rock-salt RbF (Fm-3m, cubic)
functional: vdW-DF3-opt2
bulk modulus K: 31 GPa
experiment: bulk modulus = 26.7 GPa (ultrasonic)

monoclinic NaNiO2
functional: RPBE, Reuss's bound, as under hydrostatic pressure
bulk modulus K: 83 GPa
experiment: bulk modulus = 119.6 GPa (monoclinic Jahn-Teller distorted layered, 290 K, high-pressure neutron powder diffraction)

K2Mg(CO3)2 (R-3m, rhombohedral)
functional: PBE, Reuss's bound, as under hydrostatic pressure
bulk modulus K: 41 GPa
experiment: bulk modulus = 57 GPa (single crystal, synchrotron single-crystal XRD in a diamond-anvil cell)

colquiriite-type LiSrAlF6
functional: r2SCAN0
bulk modulus K: 68 GPa

hcp Mg (P6_3/mmc, hexagonal)
functional: r2SCAN+D4
bulk modulus K: 40 GPa
experiment: bulk modulus = 34.6 GPa (hexagonal, single crystal, from elastic constants)

half-Heusler HfNiSn (F-43m)
functional: B3LYP
bulk modulus K: 126 GPa

alpha-BeH2
functional: vdW-DF-cx
bulk modulus K: 26 GPa

tongbaite (Cr3C2)
functional: BEEF-vdW
bulk modulus K: 316 GPa
experiment: bulk modulus = 319 GPa (polycrystal, ultrasonic interferometry)

TmZn (Pm-3m, cubic)
functional: optB88-vdW
bulk modulus K: 68 GPa
experiment: bulk modulus = 70.7 GPa (300 K)

cubic CsPbCl3 (Pm-3m, cubic)
functional: r2SCANh
bulk modulus K: 25 GPa
experiment: bulk modulus = 20.5 GPa (cubic perovskite, single crystal, 323 K, adiabatic, Hill average from single-crystal elastic constants, ultrasonic pulse)

NZP-type RbTi2(PO4)3
functional: PBE+D3
bulk modulus K: 116 GPa
experiment: bulk modulus = 104 GPa (R-3c, single crystal, high-pressure single-crystal XRD)

LiCrGe2O6 pyroxene
functional: HSEsol
bulk modulus K: 115 GPa